Calculated properties

Q: What does PBEsol+D3(BJ) give for orthorhombic HgO (-1.5% strain applied along the [100] axis) (remark: doubtful: it relaxed to a cell whose proportions differ from the given one's by over 8%)?
A: The hole mass (harmonic mean over directions) is 0.642 m_e, the energy relative to the unstrained cell is 0.537 meV/atom and the uniaxial stress, positive in tension is -0.893 GPa.

Q: What does N12 give for Ti4Ir2Si3Ge (Amm2)?
A: The volume is 14.5 Å³ per atom.

Q: What does GLLB-SC give for NaHSe (P2$_1$/m)?
A: The mean electron mass is 0.35 electron masses.

Task: estimate the rev-vdW-DF2 result for Sn$_3$Br$_4$I$_2$ (P-3m1) (ε$_{biax}$ = -2% in the (0001) plane).
Answer: hole mass (harmonic mean over directions) 1.091 m_e, energy relative to the unstrained cell 2.770 meV/atom and mean in-plane stress, positive in tension -0.605 GPa

Task: estimate the PBEsol result for Tl$_3$WO$_3$F$_3$ (R3) (pressurized to 4 GPa).
Answer: volume 16.5 Å³ per atom

Q: What does r2SCAN give for HfTa3Nb4 (I41/amd)?
A: The density of states within about 0.4 eV of the Fermi level is 1.397 states/eV per atom and the energy relative to the P4/mmm order is -2.780 meV/atom.

Task: estimate the LDA result for Ir$_2$Pt$_2$Ni$_3$Al$_7$ (P4/mmm).
Answer: volume 12.7 Å³ per atom

Task: estimate the PBEsol result for La5Pb4 (C2/m) (remark: without LO-TO splitting).
Answer: top optical phonon 133 cm⁻¹

Q: What does HSE06 give for CaPdO$_3$ (P6$_3$mc) (in the CaNiO$_3$ lattice) (remark: doubtful)?
A: The calculated band gap is 3.15 eV.

Q: What does PBEsol give for RhPt$_3$ (Pmmn)?
A: The energy of formation is 0.06 eV per atom.

Q: What does r2SCAN+rVV10 give for Mn$_2$FePt$_9$ (P-3m1)?
A: The volume is 14.7 Å³ per atom.

Task: estimate the HSE06 result for ordered Mg$_{0.6}$Hg$_{0.4}$S (I-4m2) (in the Mg$_3$Hg$_2$Se$_5$ lattice).
Answer: calculated smallest direct gap 1.604 eV and hole mass (harmonic mean over directions) 0.621 m_e

Task: estimate the PET-MAD-S 1.6 (machine-learned potential) result for Cu2HgGeSe3Te (Cm) (+3.6% uniaxial strain along [010]).
Answer: volume 24.8 Å³ per atom

Task: estimate the SCAN result for Ti$_3$AlN (Pm-3m) (remark: doubtful: it includes the strain energy of another functional's geometry).
Answer: energy of formation -1.02 eV per atom

Q: What does LDA give for GaS (P6$_3$/mmc) (starting from the wurtzite structure) (remark: doubtful)?
A: The density of states within about 0.2 eV of the Fermi level is 0.397 states/eV per atom.

Task: estimate the PBEsol+SOC result for NpGa3 (P4/mmm) (+1.5% uniaxial strain along [110]) (remark: not the ground state).
Answer: density of states within about 0.4 eV of the Fermi level 1.526 states/eV per atom, largest spin moment on one atom 3.038 μB and largest orbital moment on one atom, in size 3.055 μB
Measurements on unstrained NpGa3 (Pm-3m) find an ordered moment of 1.5 μB (for Np, Mössbauer spectroscopy).

Task: estimate the BLYP result for CaIrNi (Imma).
Answer: density of states within about 0.2 eV of the Fermi level 0.780 states/eV per atom

Q: What does MS-PBEl give for La2BiSbO4Te2 (Amm2)?
A: The energy of formation is -1.88 eV per atom.

Task: estimate the SevenNet-l3i5 (machine-learned potential) result for Sr$_2$YBiO$_2$Te$_3$ (Cm) (remark: without LO-TO splitting).
Answer: top optical phonon 538 cm⁻¹

Task: estimate the HSE06 result for DyIrAl$_2$ (Cmcm) (remark: not the ground state).
Answer: calculated band gap 0.00 eV

Q: What does SevenNet-0 (machine-learned potential) give for Sc$_2$InN (R-3m)?
A: The energy of formation is -1.25 eV per atom.

Task: estimate the PBEsol result for Cd$_3$In$_2$Al (Cmmm).
Answer: density of states within about 0.2 eV of the Fermi level 0.385 states/eV per atom

Task: estimate the r2SCAN+D3(BJ) result for NbW$_3$S$_4$Te$_4$ (Pm).
Answer: volume 22.2 Å³ per atom

Task: estimate the vdW-DF3-opt1 result for ordered Hf$_{0.8}$Ti$_{0.2}$C (R-3m).
Answer: density of states within about 0.2 eV of the Fermi level 0.150 states/eV per atom

Q: What does r2SCAN give for pyrochlore Lu$_2$V$_2$O$_7$ (pressurized to 8 GPa) (remark: doubtful: the average over energy may be far from the value at the Fermi level itself, and can even change the other way)?
A: The density of states within about 0.4 eV of the Fermi level is 0.225 states/eV per atom.

Q: What does SOGGA11 give for VCr2CoRh4 (I4/mmm) (at 3 GPa)?
A: The net moment is 0.14 μB per atom.

Task: estimate the OFR2 result for SbS (P63mc) (remark: doubtful: it includes the strain energy of another functional's geometry).
Answer: energy relative to the P-3m1 structure 441.1 meV/atom

Q: What does r2SCAN+D3(BJ) give for C7H4Br2Se (P21/m)?
A: The shear modulus (Hill average) is 3.42 GPa, the Young's modulus (Hill average) is 9.37 GPa and the Poisson's ratio (Hill average) is 0.371.

Q: What does PBEsol give for PdGe3P4 (I-42m)?
A: The energy of formation is -0.12 eV per atom.

Task: estimate the r2SCAN result for LaIrRhPt$_3$ (Imma).
Answer: volume 18.2 Å³ per atom

Task: estimate the PBEsol result for Ag$_5$Sn$_2$ (P-1) (ε$_{biax}$ = -1.6% in the (010) plane).
Answer: volume 18.6 Å³ per atom

Q: What does SevenNet-0 (machine-learned potential) give for Ba$_2$Ca$_2$Sb$_2$Se (I4/mmm)?
A: The shear modulus (Hill average) is 11.27 GPa, the Young's modulus (Hill average) is 29.51 GPa, the elastic constant C11 is 58.36 GPa, the elastic constant C12 is 10.32 GPa, the elastic constant C13 is 8.61 GPa and the elastic constant C33 is 59.44 GPa.